DFT results

Task: estimate the WC result for BiVO₄ in P4̄m2 (at 5 GPa).
Answer: volume 11.3 Å³/atom
When BiVO4 (Pbcn) at ambient pressure is measured, the volume is 13.51 Å³/atom (diffraction).

Q: What does PW91 give for NiCu₂Be in P4/mmm?
A: The density of states within about 0.2 eV of the Fermi level is 0.279 states/eV per atom and the mean Fermi velocity is 6.519 10⁵ m/s.

Q: What does SevenNet-l3i5 (machine-learned potential) give for Ge3CO8 in Cmmm (remark: doubtful: it relaxed to a cell whose proportions differ from the given one's by over 8%)?
A: The energy of formation is -0.93 eV/atom.

Task: estimate the MACE-MPA-0 (machine-learned potential) result for CoNiAl₂ in Cmcm (-1% biaxial strain in the (001) plane).
Answer: energy relative to the unstrained cell 2.717 meV/atom and mean in-plane stress, positive in tension -3.780 GPa

Q: What does PBEsol give for ordered Cd₀.₂₅Zn₀.₇₅Se₀.₂₅Te₀.₇₅ in Pmm2?
A: The bulk modulus is 51 GPa.

Task: estimate the r2SCAN result for Ba₃ZrHf₂O₉ in P4/mmm (remark: doubtful).
Answer: hole mass (harmonic mean over directions) 1.786 m_e

Task: estimate the revTPSS result for ScZnAlO4 in R3m (-3% biaxial strain in the (0001) plane).
Answer: calculated smallest direct gap 3.195 eV

Task: estimate the HSE06@PBE result for LaYIn2O6 in P3m1 (at 9 GPa).
Answer: calculated band gap 3.01 eV

Q: What does PBEsol give for ZrWO₅ in Pmn2₁ (+2.4% biaxial strain in the (010) plane)?
A: The calculated band gap is 0.74 eV.

Task: estimate the PBE result for SrSc2SnO6 in R32 (at 4 GPa).
Answer: volume 12.9 Å³/atom

Q: What does r2SCAN give for Li₅AgO₂S in P4/mmm (-1.5% uniaxial strain along [100]) (remark: doubtful)?
A: The hole mass (harmonic mean over directions) is 1.138 m_e.

Q: What does SevenNet-l3i5 (machine-learned potential) give for LaBiTi₂O₆ in P4/mmm?
A: The lowest optical phonon at the zone centre (negative if imaginary) is -93.39 cm⁻¹.

Q: What does r2SCAN give for GeSi₅C₆ in P3m1 (on the lattice of SnSi5C6)?
A: The mean electron mass is 0.45 m_e.

Q: What does vdW-DF2 give for Zr₈O₁₃ in R3̄ (remark: doubtful)?
A: The mean electron mass is 0.76 m_e.

Task: estimate the PBEsol result for Ge3SiO8 in Cmmm (+2% biaxial strain in the (001) plane).
Answer: lattice constant a 6.286 Å, lattice constant b 6.309 Å, lattice constant c 5.614 Å, density 5.578 g/cm³, mean distance to the nearest neighbour 1.836 Å and shortest distance from Ge to its first shell of neighbours 1.869 Å

Task: estimate the HSE06+D3(BJ)-ATM result for CuGaSeTe in I2₁2₁2₁ (+3% biaxial strain in the (001) plane).
Answer: calculated band gap 1.17 eV
In experiments on CuGaSeTe (I-42d), the band gap is 1.4 eV (film, optical transmittance and reflectance).

Task: estimate the GLLB-SC result for AlB₂N₃ in Cmcm.
Answer: mean electron mass 0.55 m_e

Task: estimate the LDA result for ZrSnS₄ in P2/m (at 1 GPa).
Answer: lowest optical phonon at the zone centre (negative if imaginary) 46.91 cm⁻¹

Task: estimate the PET-OMat-S (machine-learned potential) result for Pd2Au3In2Sn3 in P2/m (remark: doubtful: it relaxed to a cell whose proportions differ from the given one's by over 8%; without LO-TO splitting).
Answer: top optical phonon 146 cm-1

Task: estimate the GFN1-xTB (tight binding) result for ordered WS₁.₂₅Se₀.₇₅ in P3m1.
Answer: calculated band gap 1.08 eV

Q: What does PBEsol give for ordered Mg₀.₂₅Hg₀.₂₅Zn₀.₅ in Fm3̄m?
A: The volume is 17.5 Å³/atom.

Q: What does LDA give for Sc₆GaC₂Bi in P4/mmm?
A: The volume is 17.3 Å³/atom.

Q: What does AM05 give for ordered Ga₀.₇₅In₀.₂₅N in I4/mmm (remark: doubtful)?
A: The density of states within about 0.2 eV of the Fermi level is 0.029 states/eV per atom.

Q: What does PBE give for PtPd₂Ni₃Si₃ in Amm2 (+2.25% shear strain between [010] and [001])?
A: The density of states within about 0.2 eV of the Fermi level is 0.252 states/eV per atom, the energy relative to the unstrained cell is 1.202 meV/atom and the shear stress is 1.358 GPa.